Simulation summary

tetragonal Ba$_2$FeTaO$_6$ (P4/mmm), ordered, space group P4/mmm, 67% unlike pairs
functional: GGA-PBEsol
remark: not the ground state
DOS within ~0.4 eV of E$_F$: 0.218 states/eV per atom
spin polarisation of the electronic states near the Fermi level: -52.36 %
maximum local spin moment: 3.564 μB
energy difference ΔE with respect to the P4/mmm arrangement having 33% dissimilar-atom pairs: 4.244 meV/atom

orthorhombic Ti$_2$Ag (Cmmm)
functional: GGA-PBEsol
DOS within ~0.4 eV of E$_F$: 1.517 states/eV per atom
spin polarisation of the electronic states near the Fermi level: 4.16 %
maximum local spin moment: 0.417 μB
energy relative to the I4/mmm ordering: 156.6 meV/atom

orthorhombic AgFe$_2$SbTe$_4$ (Aem2), +1.2% (001) biaxial strain
functional: r2SCAN meta-GGA
remark: doubtful: it relaxed to a cell whose proportions differ from the given one's by over 8%
DOS within ~0.4 eV of E$_F$: 0.403 states/eV per atom
spin polarisation of the electronic states near the Fermi level: -2.41 %
maximum local spin moment: 3.290 μB
strain energy: 0.932 meV/atom
average in-plane stress (tensile positive): 0.337 GPa

cubic NbAs$_2$ (Pa$\bar{3}$)
functional: r2SCAN meta-GGA
DOS within ~0.4 eV of E$_F$: 1.239 states/eV per atom
energy relative to the C2/m phase: 694.6 meV/atom

orthorhombic V$_2$TiReS$_8$ (Pmm2), ordered, space group Pmm2, 0% unlike pairs
functional: r2SCAN meta-GGA
DOS within ~0.4 eV of E$_F$: 0.249 states/eV per atom
spin polarisation of the electronic states near the Fermi level: -21.77 %
maximum local spin moment: 0.984 μB

Hf2Zr2RuRh3 (Pm), Amm2 order with 40% unlike pairs
functional: HSE06 hybrid DFT
DOS within ~0.4 eV of E$_F$: 0.331 states/eV per atom

monoclinic TaCr$_2$MnO$_8$ (Cm)
functional: r2SCAN meta-GGA
DOS within ~0.4 eV of E$_F$: 0.170 states/eV per atom
spin polarisation of the electronic states near the Fermi level: 100 %
maximum local spin moment: 2.735 μB

HfZrGa2 (C2)
functional: r2SCAN meta-GGA
DOS within ~0.4 eV of E$_F$: 0.538 states/eV per atom

trigonal IrNi$_3$Cu$_6$Al$_2$ (P3m1)
functional: AM05
DOS within ~0.4 eV of E$_F$: 0.542 states/eV per atom

orthorhombic MnWCr$_4$ (Pmma)
functional: TM
DOS within ~0.4 eV of E$_F$: 0.947 states/eV per atom
spin polarisation of the electronic states near the Fermi level: -8.04 %
maximum local spin moment: 2.855 μB

rhombohedral Sc$_3$Ag$_3$VSe$_8$ (R$\bar{3}$m)
functional: PBEsol+SOC
DOS within ~0.4 eV of E$_F$: 0.376 states/eV per atom
maximum local spin moment: 1.377 μB
magnitude of the largest atomic orbital magnetic moment: 0.045 μB

Fe3Pd5 (Cmmm), spins ferromagnetic
functional: vdW-DF-cx
DOS within ~0.4 eV of E$_F$: 0.885 states/eV per atom
spin polarisation of the electronic states near the Fermi level: -64.17 %
maximum local spin moment: 3.181 μB

rhombohedral Si$_9$C$_7$ (R3m)
functional: BEEF-vdW
remark: doubtful
DOS within ~0.4 eV of E$_F$: 0.231 states/eV per atom

cubic TiSe$_2$ (Pa$\bar{3}$)
functional: DFT-LDA
DOS within ~0.4 eV of E$_F$: 0.970 states/eV per atom
Voigt–Reuss–Hill shear modulus: 34.18 GPa
Hill-averaged Young's modulus: 92.18 GPa
Poisson's ratio (Hill): 0.348
longitudinal sound velocity v$_l$ (polycrystalline): 5.099 km s⁻¹
polycrystalline shear wave velocity: 2.460 km s⁻¹

La3Ir7Pd2 (R-3m)
functional: HSE06 hybrid DFT
DOS within ~0.4 eV of E$_F$: 0.567 states/eV per atom

Nb2MoO6 (P-31c)
functional: r2SCAN meta-GGA
DOS within ~0.4 eV of E$_F$: 0.600 states/eV per atom
energy difference ΔE with respect to the P$\bar{3}$1m arrangement having 67% dissimilar-atom pairs: -96.59 meV/atom

NbSn3S2Se6 (P3m1)
functional: r2SCAN+rVV10
DOS within ~0.4 eV of E$_F$: 0.213 states/eV per atom

perovskite LaTiO$_3$ (Pnma), sheared by +6.75% between the [010] and [001] axes
functional: r2SCAN meta-GGA
DOS within ~0.4 eV of E$_F$: 0.465 states/eV per atom
strain energy: 13.10 meV/atom
τ: 5.148 GPa

triclinic CoNi$_2$Sn$_8$ (P$\bar{1}$)
functional: GGA-PBEsol
DOS within ~0.4 eV of E$_F$: 0.484 states/eV per atom
Voigt–Reuss–Hill shear modulus: 29.16 GPa
Hill-averaged Young's modulus: 78.16 GPa
Poisson's ratio (Hill): 0.340
longitudinal sound velocity v$_l$ (polycrystalline): 3.888 km s⁻¹
polycrystalline shear wave velocity: 1.913 km s⁻¹

tetragonal Ti$_8$Fe$_2$InGa$_5$ (I4/mmm)
functional: GGA-PBEsol
DOS within ~0.4 eV of E$_F$: 0.786 states/eV per atom

tetragonal Au$_{12}$In$_3$Sn (P4/mmm)
functional: optB88-vdW
DOS within ~0.4 eV of E$_F$: 0.347 states/eV per atom

rhombohedral LaCuN$_3$ (R$\bar{3}$m)
functional: r2SCAN meta-GGA
DOS within ~0.4 eV of E$_F$: 0.687 states/eV per atom

Mo2TaVSe8 (Pmm2)
functional: r2SCAN meta-GGA
DOS within ~0.4 eV of E$_F$: 0.445 states/eV per atom
spin polarisation of the electronic states near the Fermi level: -11.79 %
maximum local spin moment: 0.905 μB

CaMn2P2 (I4/mmm), spins ferromagnetic
functional: DFT-LDA
DOS within ~0.4 eV of E$_F$: 0.860 states/eV per atom
spin polarisation of the electronic states near the Fermi level: -21.84 %
maximum local spin moment: 0.863 μB
measured: CaMn2P2 (P-3m1): ordered moment 4.2 μB (single crystal, for Mn, 6 K, single-crystal neutron diffraction)

monoclinic Tl$_4$Sb$_3$PS$_4$ (Cm)
functional: r2SCAN meta-GGA
DOS within ~0.4 eV of E$_F$: 0.159 states/eV per atom

tetragonal Sn$_3$CGe$_2$ (P$\bar{4}$m2), uniaxially strained by +0.75% along [001]
functional: GGA-PBEsol
DOS within ~0.4 eV of E$_F$: 0.172 states/eV per atom
strain energy: 0.219 meV/atom
longitudinal stress in uniaxial tension (+) or compression (−): 0.514 GPa

monoclinic Zn$_4$SiGe$_3$As$_8$ (C2)
functional: mBEEF
DOS within ~0.4 eV of E$_F$: 0.077 states/eV per atom

orthorhombic W$_2$IrRh$_3$Al$_2$ (Cmmm)
functional: AM05
DOS within ~0.4 eV of E$_F$: 0.358 states/eV per atom

orthorhombic UGa (Cmmm), Cmmm starting structure
functional: LDA (VWN)
DOS within ~0.4 eV of E$_F$: 2.141 states/eV per atom

tetragonal MnPt$_9$Au$_2$ (P4/mmm), -0.75% (100) biaxial strain
functional: OFR2
DOS within ~0.4 eV of E$_F$: 0.919 states/eV per atom
spin polarisation of the electronic states near the Fermi level: 6.39 %
maximum local spin moment: 3.820 μB

hexagonal VS$_2$ (P6$_3$/mmc)
functional: DFT-LDA
DOS within ~0.4 eV of E$_F$: 0.678 states/eV per atom

Fe2Pd12ZnHg (I4/mmm), no spin
functional: r2SCAN meta-GGA
DOS within ~0.4 eV of E$_F$: 1.354 states/eV per atom